{"compound": "Mg3PAs", "space_group": "Pmm2", "system": "+1% biaxial strain parallel to (001)", "method": "HSE06@PBE", "calculated band gap E_g [eV]": 1.94}
{"compound": "Ga2Ag2Se3Te", "space_group": "P3m1", "method": "PBE+D3", "calculated band gap E_g [eV]": 0.00}
{"compound": "InF3", "space_group": "R-3c", "method": "HSE06", "calculated band gap E_g [eV]": 6.11, "measured": "band gap = 8.2 eV"}
{"compound": "Ni2PBr", "space_group": "P-4m2", "method": "PBE", "calculated band gap E_g [eV]": 0.00}
{"compound": "Ge3Si3N8", "space_group": "P-6", "system": "+3% axial strain in the [0001] direction", "method": "PBE+D3(BJ)", "calculated band gap E_g [eV]": 2.97}
{"compound": "rock-salt MgS", "system": "+0.75% biaxial strain parallel to (111)", "method": "RPBE", "calculated band gap E_g [eV]": 2.87}
{"compound": "vacancy-ordered double perovskite PtRb2I6", "system": "-3% biaxial strain parallel to (001)", "method": "r2SCAN", "calculated band gap E_g [eV]": 0.32, "measured": "unstrained PtRb2I6 (Fm-3m): band gap = 1.33 eV (powder)"}
{"compound": "ZnCd5S6", "space_group": "R3", "method": "PBEsol", "calculated band gap E_g [eV]": 1.19}
{"compound": "MoWS3Se", "space_group": "P3m1", "system": "+3% axial strain in the [1-100] direction", "method": "HSE06@PBE", "calculated band gap E_g [eV]": 1.02}
{"compound": "cryolite-type LuNa3F6", "system": "in the unit cell of Na3ScF6", "method": "PBEsol", "calculated band gap E_g [eV]": 5.68}
{"compound": "MgAg", "space_group": "R-3m", "method": "LAK", "calculated band gap E_g [eV]": 0.00, "measured": "MgAg (Pm-3m): band gap = 0 eV (metallic, no gap)"}
{"compound": "CuPt-ordered Ga2PAs", "space_group": "R3m", "system": "+0.75% biaxial strain parallel to (11-20)", "method": "HSE06@PBE", "calculated band gap E_g [eV]": 1.68, "measured": "unstrained GaP0.5As0.5 (alloy, F-43m): band gap = 2.05 eV"}
{"compound": "SnMgO3", "space_group": "R32", "method": "HSE06@PBE", "calculated band gap E_g [eV]": 3.77, "measured": "SnMgO3 (phase not stated): optical gap = 3.38 eV (film, direct allowed, spray-deposited from 1:1 Mg:Sn solution, annealed at 500 C, Tauc plot)"}
{"compound": "SnCdO3", "space_group": "R32", "method": "HSE06@PBE", "calculated band gap E_g [eV]": 2.03, "measured": "SnCdO3 (perovskite): band gap = 3.0 eV"}
{"compound": "GaScN2", "space_group": "P3m1", "system": "-1% biaxial strain parallel to (11-20)", "method": "BLYP", "calculated band gap E_g [eV]": 1.94}
{"compound": "Lu2MgO4", "space_group": "I4/mmm", "system": "under 1.5 GPa pressure", "method": "HSE06@PBE", "calculated band gap E_g [eV]": 5.22}